Computed values

La2O2Te in I4/mmm / LAK / V/N 23.3 A^3/atom [expt.: volume 22.13 Å³/atom (diffraction)]